Crystal, Space group, System, Method, Volume per atom [Å³/atom], lab value
Au₅Rb, P6/mmm, -, r2SCAN, 22.0, volume = 21.29 Å³/atom (diffraction)
BePd₇, R3, -, PBEsol, 14.0, -
BeRaCl₄, C2/m, -, r2SCAN+rVV10, 27.2, -
CaLaO₄B, Pmm2, -, r2SCAN, 14.2, -
MoZrP, P6̄2m, -, PBE, 16.0, -
CuKTe₂, P4/nmm, -, r2SCAN+rVV10, 28.7, -
Nb6PtAl, Pm-3, -, r2SCAN, 17.3, -
InZr₂Sc, P4/mmm, -, r2SCAN, 22.4, -
Rh₂KGe₂, I4/mmm, -, PBEsol, 19.3, -
YP₁₂I₃, P1̄, -, r2SCAN+rVV10, 24.9, -
Li15Cu8Sn6, P-3, -, r2SCAN, 15.9, -
Na₂RbHF₂, I4̄m2, -, r2SCAN, 17.1, -
Hg₂LaKSe₄, P3̄m1, -, r2SCAN+rVV10, 30.4, -
SnNa₂O₂, P2₁2₁2₁, -, r2SCAN+rVV10, 16.0, -
RaCO₃, P6₃mc, -, r2SCAN, 16.4, -
Ni₂LaGe, R3̄m, -, r2SCAN, 18.0, -
TlF-I, P4/nmm, -, rev-vdW-DF2, 21.9, volume = 21.91 Å³/atom (diffraction)
monoclinic CdO₂H₂, -, -, r2SCAN+rVV10, 9.8, volume = 9.85 Å³/atom (diffraction)
SrPb2, Imma, -, r2SCAN, 34.4, -
SnPbAu, F4̄3m, -, PBEsol, 26.2, -
TiNb2, P-3m1, no spin, r2SCAN, 17.7, -
CdSrSi, P4/nmm, -, rev-vdW-DF2, 25.4, -
ZnNa₂S₂, Ibam, -, r2SCAN+rVV10, 20.5, -
LaF₃, P6₃/mmc, -, r2SCAN, 13.8, volume = 13.70 Å³/atom (diffraction)